Simulation summary

Formula; Space group; Theory; Remark; Result; observed
Ba2CrOsO6; P63mc; r²SCAN+U; -; ΔHf -2.45 eV per atom; -
K2CrF6; Fm-3m; PBE; -; "maximum local moment m_max 1.58 μB; μ_0M_s 0.16 T; magnetic energy difference ΔE = E_other − EFM (lowest-energy other order) 2 meV per magnetic atom"; -
K2PdI6; Fm-3m; r²SCAN+rVV10; -; "crystallographic density Dx 4.67 g/cc; energy relative to competing phases 21 meV per atom; E_coh 2.50 eV per atom"; -
CsCuO; I4/mmm; GLLB-SC; -; theoretical offset of the lowest direct bandgap above the fundamental bandgap with the GLLB-SC functional 0.00 eV; -
N2S3Cl2; P21; r²SCAN+D4; -; mean atomic volume 22.0 Å3/atom; -
RbBF4; Pnma; r²SCAN; -; ΔHf -3.25 eV per atom; formation enthalpy -1880 kJ/mol (298.15 K, National Bureau of Standards critical evaluation of thermochemical measurements)
La4Cu4O9; R3m; r²SCAN; the magnetic order is undecided; "maximum local moment m_max 0.42 μB; μ_0M_s 0.08 T; magnetic energy difference ΔE = E_other − EFM (lowest-energy other order) 0.0 meV per magnetic atom"; -
MgFeTi4O10; Amm2; r²SCAN+U; -; "crystallographic density Dx 3.89 g/cc; energy relative to competing phases 1 meV per atom"; Mg0.5Fe0.5Ti2O5 (alloy, pseudobrookite, Cmcm): density 3.904 g/cm³ (X-ray)
HfGeSe; P4/nmm; PBE; -; bulk elastic modulus 109 GPa; -
Rb2O; P-62m; an optimally tuned hybrid (PBE-based); -; "tuned short-range exact-exchange admixture 22.6 %; WF spread Ω for the orbital used to tune the hybrid 1.56 Å²"; -
SrOs2B2; Fddd; r²SCAN; -; mean atomic volume 15.4 Å3/atom; -
CsPd2Sb2; I4/mmm; r²SCAN+rVV10; -; theoretical band-gap energy 0.00 eV; -